Crystal & Symmetry & Case & Method & Remark & Result & measured \\
\hline
monoclinic BeSnAsP & Cc & Si-on-P substitution & r²SCAN, against HSE06's band edges & - & defect's deepest level, from the nearer band edge 0.21 eV; defect's acceptor level, above the valence-band top 0.21 eV; defect's classical barrier to capture 1.39 eV; peak energy of the acceptor's emission 1.00 eV & - \\
trigonal ScHf$_{2}$N$_{3}$ & P-3m1 & - & r²SCAN, Reuss's bound at 300 K & - & Reuss bulk modulus at 300 K by r2SCAN 246.3 GPa & - \\
Ba2SrPd & Immm & (001) surface & r²SCAN & - & surface energy 0.24 J/m2 & - \\
cubic Ag$_{8}$H & Fm-3m & non-spin-polarized & r²SCAN & - & formation energy 0.09 eV/atom & - \\
hexagonal LaPO$_{4}$ & P6$_{2}$22 & - & HSE06 & - & computed band gap 7.10 eV & LaPO4 (P21/c): band gap 8.7 eV \\
trigonal ordered Mg$_{0.8}$Cd$_{0.2}$Se & P3m1 & - & r²SCAN & - & electronic permittivity by r2SCAN 4.60 & - \\
(10-17) rhombohedral ordered UGa$_{0.5}$Al$_{1.5}$ surface & R-3m & - & r²SCAN & - & work function 3.49 eV & - \\
K2Ag4In3 & C2/m & (001) surface & the study of adsorption in BEEF-vdW (on RPBE's structures) & - & spread of the adsorption energy of H over BEEF-vdW's ensemble 0.05 eV; spread of the adsorption energy of Cl over BEEF-vdW's ensemble 0.29 eV; spread of the adsorption energy of H less that of Cl over BEEF-vdW's ensemble 0.29 eV & - \\
alpha-MgAgSb & - & - & r²SCAN & - & formation energy -0.26 eV/atom & - \\
2Ha-TaSe$_{2}$ & - & - & optB88-vdW & - & volume 22.8 Å³/atom & volume 21.58 Å³/atom (diffraction) \\
trigonal CuScS$_{2}$ & P3m1 & - & r²SCAN & - & computed least direct gap 1.74 eV & smallest direct gap 2.3 eV (optical absorption) \\
orthorhombic RbSnO(AsO$_{4}$) & Pna2$_{1}$ & - & HSE06 & - & computed least direct gap 4.21 eV & - \\
Sc3Cu2Ga & P4/mmm & slab: large & RPBE & - & adsorption energy of Cl by RPBE -2.33 eV; adsorption energy of OH by RPBE -1.97 eV; adsorption energy of Cl less that of OH by RPBE -0.36 eV & - \\
monoclinic Gd(SH)S & P2$_{1}$/m & - & HSE06 & - & computed least direct gap 3.03 eV & - \\
tetragonal CsCd$_{4}$As$_{3}$ & P4/mmm & - & an optimally tuned hybrid (PBE-based, with a spin-orbit correction) & - & computed excess of the least direct gap over the band gap, by the optimally tuned hybrid 0.00 eV & - \\
(001) orthorhombic Er$_{2}$Au surface & Pnma & - & r²SCAN & - & work function 2.93 eV & - \\
orthorhombic Ho$_{2}$Rh$_{3}$Ga$_{5}$ & Ibam & neutral vacant Ga site & r²SCAN & 4f moments left out & change of the net moment by a vacancy 0.00 μB & - \\
PbAu3O6 & C2/m & - & r²SCAN & - & formation energy -0.40 eV/atom & - \\
(100) triclinic La$_{12}$Sn$_{5}$Se$_{28}$ surface & P1 & - & r²SCAN+rVV10 & - & surface energy 0.64 J/m2 & - \\
spinel MgMn$_{2}$O$_{4}$ & I4$_{1}$/amd & - & r²SCAN+U & - & magnetic moment 0.00 μB/atom & MgMn2O4 (phase not stated): saturation moment per atom 0.029 μB (4.2 K, approximate) \\
hexagonal CoGa$_{6}$Ge$_{2}$ & P-62m & - & r²SCAN & - & volume 16.6 Å³/atom & - \\
zircon-type ScVO4 & I41/amd & - & r²SCAN+rVV10 & - & magnetic moment 0.00 μB/atom & - \\
ZnGeO3 & Pnma & - & HSE06 & - & complexity factor of the electrons in HSE06 1; electron mass in HSE06, in the lightest direction 0.26 mₑ; electron mass in HSE06, in the heaviest direction 0.28 mₑ; assured complexity factor of the electrons in HSE06 1; assured density-of-states mass of the electrons in HSE06 0.27 mₑ; least vertical distance from the electrons' band to the next, near its edge, in HSE06, up to 5 eV 3.03 eV & - \\
K2TeS3 & Pnma & (011) surface & HSE06, as a correction to r²SCAN+rVV10 & about 1.2 eV less on a face of like energy & ionisation energy by HSE06 at the most stable face 5.79 eV; electron affinity by HSE06 2.74 eV & - \\
triclinic AgBi$_{3}$Ge$_{6}$O$_{18}$ & P1 & - & r²SCAN & - & computed band gap 1.26 eV & - \\
rhombohedral Al$_{8}$C$_{3}$N$_{4}$ & R-3m & - & r²SCAN & - & density 3.10 g/cm³; energy above competing phases 116 meV/atom; cohesive energy 5.57 eV/atom; states at Fermi level 0.09 per eV per atom & density 3.05 g/cm³ \\
Y2GaAs & Cmcm & - & r²SCAN & - & magnetic moment 0.00 μB/atom & - \\
tetragonal SmOI & P4/nmm & - & HSE06+D3 & 4f levels left out & computed least direct gap 4.58 eV; computed band gap with spin-orbit coupling 4.17 eV & - \\
YPd2Si2 & I4/mmm & - & r²SCAN+rVV10 & - & bulk modulus 146 GPa & - \\
orthorhombic HfTaN$_{3}$ & Pnma & Lu-on-Hf substitution & r²SCAN, against HSE06's band edges & - & defect's donor level, below the conduction-band bottom 0.48 eV; defect's acceptor level, above the valence-band top 0.05 eV; defect's deepest level, from the nearer band edge 0.05 eV & - \\
tetragonal SrLa$_{2}$Te$_{4}$ & I-42d & - & G0W0@r²SCAN (with r²SCAN's spin-orbit coupling added) & - & computed least direct gap by G0W0 with spin-orbit coupling 2.03 eV; computed excess of the least direct gap over the band gap by G0W0 with spin-orbit coupling 0.00 eV & - \\
(010) β-K2SO4-type Ba$_{2}$SiO$_{4}$ surface & - & - & band alignment in G0W0 (on r²SCAN's bands) & - & ionisation energy by G0W0 7.15 eV; electron affinity by G0W0 -0.37 eV & - \\